{"formula": "CoAl3", "sg": "Pm-3m", "xc": "r2SCAN", "density of states within about 0.2 eV of the Fermi level [states/eV per atom]": 0.328}
{"formula": "SnZnTe2", "sg": "Cm", "xc": "optB86b-vdW", "density of states within about 0.2 eV of the Fermi level [states/eV per atom]": 0.237, "mean Fermi velocity [10⁵ m/s]": 7.736}
{"formula": "Ti2MoCN2", "sg": "P-3m1", "case": "+0.8% uniaxial strain along [1-100]", "xc": "MACE-MPA-0 (machine-learned potential)", "energy relative to the unstrained cell [meV/atom]": -0.355, "uniaxial stress, positive in tension [GPa]": 0.935}
{"formula": "Sn4S2SeTe", "sg": "Pm", "case": "-1% biaxial strain in the (100) plane", "xc": "rev-vdW-DF2", "longest distance from S to its first shell of neighbours [Å]": 2.699, "strain normal to the (100) plane [%]": 1.259}
{"formula": "Sc3C2I", "sg": "P-3m1", "xc": "r2SCAN", "hole mass (harmonic mean over directions) [m_e]": 0.396}
{"formula": "As4P3Br3", "case": "two-dimensional structure, +1.2% uniaxial strain along a shortest lattice vector", "xc": "HSE06@PBE", "calculated smallest direct gap [eV]": 1.492}
{"formula": "WMoSe4", "case": "two-dimensional structure, +0.5% biaxial strain in its plane", "xc": "MACE-MPA-0 (machine-learned potential)", "energy relative to the unstrained cell [meV/atom]": 0.758, "mean in-plane stress, positive in tension [N/m]": 0.754}
{"formula": "NiAs-type MgTe", "sg": "P63/mmc", "xc": "PBEsol", "volume [Å³ per atom]": 25.8, "expt.": "MgTe (P63mc): volume 33.00 Å³/atom (diffraction)"}
{"formula": "TaVO5", "sg": "I4mm", "case": "on the lattice of TaNbO5", "xc": "HSE06", "calculated band gap [eV]": 1.15}
{"formula": "disodium disulfide", "sg": "Fm-3m", "xc": "PBEsol", "volume [Å³ per atom]": 21.9, "expt.": "NaS (R-3m): volume 26.23 Å³/atom (diffraction)"}
{"formula": "ThCu2Sn2", "sg": "P4/nmm", "case": "+2% biaxial strain in the (001) plane", "xc": "r2SCAN", "remark": "doubtful", "density of states within about 0.2 eV of the Fermi level [states/eV per atom]": 0.317}
{"formula": "InAl2P2N", "sg": "P3m1", "xc": "PET-MAD-S 1.6 (machine-learned potential)", "remark": "doubtful: the cell is unstable against strain in DFT", "bulk modulus [GPa]": 92}
{"formula": "ε-Ag3Sn", "sg": "Pmmn", "case": "+2.4% biaxial strain in the (010) plane, other dimensions held", "xc": "PBE+SOC", "density of states within about 0.2 eV of the Fermi level [states/eV per atom]": 0.292}
{"formula": "Ag6ZnSi", "sg": "Pmm2", "case": "+1.5% biaxial strain in the (001) plane", "xc": "r2SCAN", "volume [Å³ per atom]": 16.8}
{"formula": "FePtPdNi", "sg": "Pmmm", "case": "-3.6% biaxial strain in the (010) plane, other dimensions held", "xc": "BLYP", "density of states within about 0.2 eV of the Fermi level [states/eV per atom]": 0.967, "mean Fermi velocity [10⁵ m/s]": 3.017, "spin polarisation near the Fermi level [%]": -55.13, "largest spin moment on one atom [μB]": 3.025}
{"formula": "CuAlO2", "sg": "R3m", "case": "at 4.5 GPa", "xc": "PET-OMat-S (machine-learned potential)", "volume [Å³ per atom]": 9.6, "expt.": "CuAlO2 (R-3m) at ambient pressure: volume 10.04 Å³/atom (diffraction)"}
{"formula": "ScPb2NbO6", "sg": "Amm2", "case": "+2% biaxial strain in the (100) plane, other dimensions held", "xc": "PBE", "mean distance to the nearest neighbour [Å]": 2.044, "shortest distance from Pb to its first shell of neighbours [Å]": 2.388, "longest distance from Pb to its first shell of neighbours [Å]": 2.459}
{"formula": "HfTaNbC3", "sg": "P-3m1", "case": "P-3m1 order with 0% unlike pairs", "xc": "PBEsol", "remark": "doubtful: it includes the strain energy of another functional's geometry", "energy relative to the P3m1 order [meV/atom]": 17.64}
{"formula": "TaWMo2", "sg": "Cmm2", "xc": "PBEsol", "density [g/cm³]": 14.50, "mean distance to the nearest neighbour [Å]": 2.708, "lattice constant a [Å]": 3.167, "lattice constant b [Å]": 4.507, "lattice constant c [Å]": 8.933, "mean distance from the W site to its 14 nearest neighbours [Å]": 2.932}
{"formula": "LaB2", "sg": "P6/mmm", "case": "+3% biaxial strain in the (11-20) plane", "xc": "PBE", "remark": "without LO-TO splitting", "highest zone-center phonon frequency [cm⁻¹]": 727}
{"formula": "Fe2Co5Pt3", "sg": "P3m1", "xc": "r2SCAN", "remark": "doubtful: it includes the strain energy of another functional's geometry", "formation energy [eV per atom]": 0.05}
{"formula": "SrCa2F6", "sg": "I4/mmm", "case": "-1.5% uniaxial strain along [100]", "xc": "PBEsol", "volume [Å³ per atom]": 14.1}
{"formula": "KO3Br", "sg": "R3m", "case": "+0.8% uniaxial strain along [1-100]", "xc": "PBE0@PBE", "calculated band gap [eV]": 6.29}
{"formula": "Al3SbAs2", "sg": "I-4m2", "xc": "PBEsol", "hole mass (harmonic mean over directions) [m_e]": 0.206, "shear modulus (Hill average) [GPa]": 35.20, "Young's modulus (Hill average) [GPa]": 89.46, "elastic constant C11 [GPa]": 119.2, "elastic constant C12 [GPa]": 27.49}